NaNiO2 in #14
functional: WC
density of states within about 0.4 eV of the Fermi level: 0.407 states/eV per atom
spin polarisation near the Fermi level: 86.83 %
largest spin moment on one atom: 0.744 μB
expt.: NaNiO2 (monoclinic Jahn-Teller distorted layered structure, C2/m): ordered moment = 1 μB (powder, for Ni, neutron diffraction)